- Sc-Cu-Zn compound Sc2Cu3Zn (P-3m1): HISS+SOC V/N 15.9 A^3/atom
- HfTi2Ga (Pmmm): DFT (r2SCAN) ΔHf -0.23 eV/atom
- Mo-W-Au compound MoWAu8 (Cmmm): PET-MAD-S 1.6 (machine-learned potential) polycrystalline shear modulus in the Voigt-Reuss-Hill approximation 29.40 GPa, aggregate Young's modulus Y (VRH) 82.01 GPa, VRH Poisson's ratio 0.395, longitudinal acoustic velocity (polycrystalline average) 3.078 km s⁻¹, transverse sound velocity vt of the polycrystalline aggregate 1.283 km s⁻¹, Debye temperature derived from elastic moduli 167.2 K
- BaSrPBr (R3m): vdW-DF effective mass of electrons 0.66 mₑ
- Cs4Cu4Te3Se (Cm), -4.5% strain along [100], no Poisson relaxation: DFT (PBEsol) lowest zone-center optical phonon frequency (negative if imaginary) 14.21 cm-1, orientationally averaged electronic relative permittivity εr,∞ 5.047, direction-averaged n(0) 2.247
- Hf-Sn compound HfSn2 (I4/mcm): PET-MAD-S 1.6 (machine-learned potential) V/N 26.1 A^3/atom
- Co4AlInGaGe (Pmm2): hybrid DFT (HSE06) (remark: doubtful) V/N 12.8 A^3/atom
- In2AlGaSe4 (Cm): hybrid DFT (HSE06) V/N 28.3 A^3/atom
- Nb-Co-Ir compound Nb2CoIr3 (R-3m): DFT (PBEsol) ΔHf -0.28 eV/atom
- Mo2TaW2N5 (molybdenum tantalum tungsten nitride) (P3m1): DFT (PBEsol) electrical resistivity at 300 K 39.3 μΩ cm
- Al-Mo-Pt compound AlMoPt6 (P4/mmm): PET-OMAD-S (machine-learned potential) lowest zone-center optical phonon frequency (negative if imaginary) 83.09 cm-1
- LuAlCl6 (lutetium aluminum chloride) (C2): MACE-MPA-0+D3(BJ) (machine-learned potential) polycrystalline shear modulus in the Voigt-Reuss-Hill approximation 8.09 GPa, aggregate Young's modulus Y (VRH) 20.54 GPa, VRH Poisson's ratio 0.270
- monoclinic ZrO2 (P21/c), at 15 GPa: hybrid DFT (HSE06) calculated minimum direct band gap 5.931 eV; vs observed: ZrO2 (monoclinic, P21/c) at ambient pressure: smallest direct gap 5.3 eV (electron energy loss spectroscopy)
- ZB GaAs, +2% (110) biaxial strain, out-of-plane dimension fixed: hybrid DFT (HSE06) calculated minimum direct band gap 0.958 eV; vs observed: unstrained GaAs (F-43m): band gap 1.4 eV (300 K)
- InGaN2 (indium gallium nitride) (P-4m2): PET-OMat-S (machine-learned potential) V/N 13.8 A^3/atom
- InGaAlSb3 (indium gallium aluminum antimonide) (Imm2): DFT (r2SCAN) lowest zone-center optical phonon frequency (negative if imaginary) 46.85 cm-1, average κL at 300 K 16.46 W/m·K, directionally averaged lattice thermal conductivity at 300 K without isotope scattering 16.64 W/m·K
- HgIn2TeSe3 (Cm): DFT (r2SCAN) V/N 31.2 A^3/atom
- InGa2Al (Pmmm): hybrid DFT (HSE06) (remark: doubtful: the k-mesh, or the interpolation on it, may be too coarse) electronic DOS in a window of about ±0.2 eV centered on the Fermi energy 0.340 states/eV per atom, Fermi velocity averaged over the Fermi surface 10.54 10⁵ m/s
- CdZnSe2 (cadmium zinc selenide) (P-4m2), +2% (001) biaxial strain, out-of-plane dimension fixed: hybrid DFT (HSE06) calculated minimum direct band gap 1.711 eV; vs observed: unstrained CdZnSe2 (alloy, F-43m): band gap 2.1 eV (experimental value quoted from Adachi's 2009 compilation)
- Cd2Zn2Se3Te (Pm): DFT-LDA V/N 26.0 A^3/atom
- In5As3Sb2 (R3m): r²SCAN+D3(BJ)+SOC calculated band-gap energy 0.00 eV; vs observed: InAs0.6Sb0.4 (random alloy without CuPt ordering, F-43m): band gap 0.12 eV (film, 13 K, photoluminescence)
- Pt5Au (P4/mmm), -2.4% biaxial strain in the (001) plane: r²SCAN+SOC V/N 15.4 A^3/atom
- RuCuAl (P4/nmm): optB86b-vdW+SOC electronic DOS in a window of about ±0.2 eV centered on the Fermi energy 0.732 states/eV per atom
- ZrSc7Bi4 (I-42m): DFT (PBEsol) ΔHf -0.60 eV/atom
- Ag2VPO6 (C2/m), +2% (010) biaxial strain, out-of-plane dimension fixed: MACE-MPA-0 (machine-learned potential) total energy per atom referenced to zero strain 3.836 meV atom⁻¹, average in-plane stress (tensile positive) 2.233 GPa
- Zr-In-Al compound Zr2InAl (P4/mmm), -1% biaxial strain parallel to (100): DFT-LDA lowest zone-center optical phonon frequency (negative if imaginary) 107.8 cm-1
- Nb-W compound Nb4W5 (P-3m1): PET-OMat-S (machine-learned potential) lowest zone-center optical phonon frequency (negative if imaginary) 103.4 cm-1
- Ta5Mo2 (R-3m): DFT (PBEsol) (remark: without LO-TO splitting) maximum zone-center phonon frequency (no LO-TO splitting) 221 cm-1
- La3LuO6 (lanthanum lutetium oxide) (P3m1), uniaxial strain ε = +1.2% along [0001]: DFT (r2SCAN) mean ε_trans -0.296 %
- Na2AgInSe2 (P-6m2), on the lattice of Na2AgAuSe2: DFT (r2SCAN) electronic DOS in a window of about ±0.2 eV centered on the Fermi energy 0.262 states/eV per atom
- SrTiF6 (strontium titanium fluoride) (Fm-3m): SevenNet-0 (machine-learned potential) bulk elastic modulus 50 GPa
- Ga5As4Sb (R3m), at 6 GPa: DFT (r2SCAN) length of lattice vector a 3.973 Å, lattice parameter c 48.73 Å, ρ 5.760 g/cm³, mean distance to the closest neighbouring atom 2.410 Å, min. Ga–1NN distance 2.384 Å, d_max from Ga to its first coordination shell 2.573 Å